DFT results

Compound & Symmetry & Case & measured & Functional & Remark & Result \\
\hline
(100) MnSrGe surface & P4/nmm, #129 & 4.0-Å-thick slab & - & r2SCAN & doubtful & work function 3.39 eV \\
RuV₃Te₆ & R3̄, #148 & - & - & BEEF-vdW & not the ground state & net magnetic moment 0.53 μB/atom \\
(110) NbCaO₄ surface & P1̄, #2 & 11.2-Å-thick slab & - & PBEsol & - & ionization energy 5.94 eV \\
(100) MgYbGe surface & Pnma, #62 & 3.6-Å-thick slab & - & HSE06 & doubtful: this k-mesh is coarse for a metal & ionization energy 2.84 eV \\
Pd₅La₂P₂ & P4/mmm, #123 & - & - & r2SCAN & - & lattice constant a 4.249 Å; lattice constant c 9.053 Å \\
Ni₅Mn₂Fe₅ & C2/m, #12 & - & - & PBEsol & doubtful & net magnetic moment 0.71 μB/atom \\
Pt₅Rh₆Ta & Cmmm, #65 & - & - & PBEsol & - & density of states within about 0.4 eV of the Fermi level 1.127 states/eV per atom \\
CsRbTc2F12 & R-3m & - & - & LDA & doubtful: it includes the strain energy of another functional's geometry & energy of mixing from CsTcF6 and RbTcF6 in the R-3m structure 1.517 meV/atom \\
(110) AlIr₂Ta₂Sb surface & I4̄2d, #122 & 8.6-Å-thick slab & - & r2SCAN+D3(BJ)-ATM & - & work function 4.39 eV \\
(101) Ni₂Mn surface & I4₁/amd, #141 & 10.4-Å-thick slab & - & r2SCAN & - & net magnetic moment 1.73 μB/atom \\
(112̄0) Ta₃C₂ surface & R3̄m, #166 & 10.9-Å-thick slab & - & SCAN+rVV10 & - & work function 3.76 eV \\
D03 Fe₃Ge & - & - & saturation moment per atom 1.323 μB (saturation magnetisation) & PBEsol & - & net magnetic moment 1.28 μB/atom \\
Ga₄BaO₇ & C2/c, #15 & oxygen-site nitrogen (N_O) (site 3 of 4), 1-in-14 replacement & - & PBEsol & - & calculated gap between filled and empty levels 0.735 eV \\
Hf7ZrSi2C4 & Cm & - & - & LDA & - & density of states within about 0.4 eV of the Fermi level 0.433 states/eV per atom \\
GeSb₄S₇ & P3̄m1, #164 & germanium-site aluminum (Al_Ge), 1-in-4 replacement & - & r2SCAN+rVV10 & doubtful & substitution energy -1.30 eV \\
Hf₈C₅N₃ & R3̄m, #166 & neutral vacancy on the hafnium sublattice (V_Hf) (next to 4 C and 2 N), 32-atom cell, chemical potentials of the pure elements & - & LDA & doubtful: it includes the strain energy of another functional's geometry & formation energy 7.46 eV \\